Computed values

PtNi2 (I4/mmm, no. 139), (100)-oriented surface, 5.3 Å thin film; DFT-LDA; DOS near EF (about ±0.2 eV): 2.034 states/eV per atom; spin polarisation near the Fermi level: -66.30 %; largest local spin magnetic moment μ_spin: 0.751 μ_B
ordered AlTe0.5Se0.5 (P63mc, no. 186), arsenic-for-selenium substitution, sublattice concentration 1/8; rev-vdW-DF2 (remark: doubtful: the moment doesn't fit the electron count, so bands are partly filled on this k-mesh); computed largest gap near EF: 0.483 eV; computed E_gap (HOMO-LUMO): 0.000 eV
TiSn2S6, hafnium-for-tin substitution in a sheet, sublattice concentration 1/6; GGA-PBE (remark: doubtful: the cells may differ in a second way, such as a distortion that only some of them made, so their differences needn't come from the stated change); electron affinity: 5.8 eV
Zn7Hg2S3Te6 (Cm, no. 8); rSCAN (remark: doubtful: it includes the strain energy of another functional's geometry); mixing energy relative to Hg3STe2 and Zn3STe2 in the P3m1 structure: 6.965 meV per atom
hexagonal NiSe (P63/mmc); PW91; E_f: -0.2 eV/atom; vs experiment: NiSe (phase not stated): formation enthalpy = -74.9 kJ/mol (298 K)
ordered Sn0.25Si0.75C (R3m, no. 160), germanium-for-tin substitution, sublattice concentration 1/4; HSE06@PBE; computed largest gap near EF: 1.516 eV; computed E_gap (HOMO-LUMO): 1.516 eV
HfSeTe (P3m1, no. 156); LDA+SOC; DOS near EF (about ±0.2 eV): 0.260 states/eV per atom; avg. Fermi velocity vF: 4.267 10⁵ m/s
ordered SnSb2S1.5Te2.5 (Pm, no. 6); rev-vdW-DF2; volume per atom: 30 Å3/atom
delafossite PdCoO2, (11-20)-oriented surface, 5.6 Å thin film; GGA-PBEsol; workfunction: 4.8 eV; vs experiment: PdCoO2 (R-3m): work function = 7.8 eV (single crystal, (0001) face, scanning tunnelling microscopy)
Mg5ZnS2Se3Te (Pm, no. 6); GGA-PBEsol; E_f: -1.1 eV/atom
ScBSe3 (I-4m2, no. 119), cobalt-for-boron substitution, (001) biaxial strain ε∥ = -1.5% (ordered-cell indexing), 1 of 5 sublattice sites; GGA-PBE (remark: doubtful: the average over energy may be far from the value at the Fermi level itself, and can even change the other way); DOS near EF (about ±0.4 eV): 0.316 states/eV per atom
Sn2SeS3, neutral Sn-on-Se antisite in a sheet, 36-atom cell; GGA-PBE; thickness excluding van der Waals radii: 4.052 Å; mean outward displacement of first-shell atoms from the defect site: 0.155 Å; maximum host-atom displacement: 0.725 Å
NbW3Se3S5 (Pm, no. 6); r2SCAN+D3(BJ); volume per atom: 19 Å3/atom
SnGeSi (C2/m, no. 12), (001)-oriented surface, hydrogen-terminated film, 5.3 Å thick; HSE; computed band gap: 2.0 eV
rock-salt ZrC (Fm-3m, no. 225); GGA-PBE; DOS near EF (about ±0.4 eV): 0.161 states/eV per atom
MnWO4 (P2/c, no. 13), (001)-oriented surface, 10.0 Å thin film; HSE; total magnetic moment per atom: 0.8 μB per atom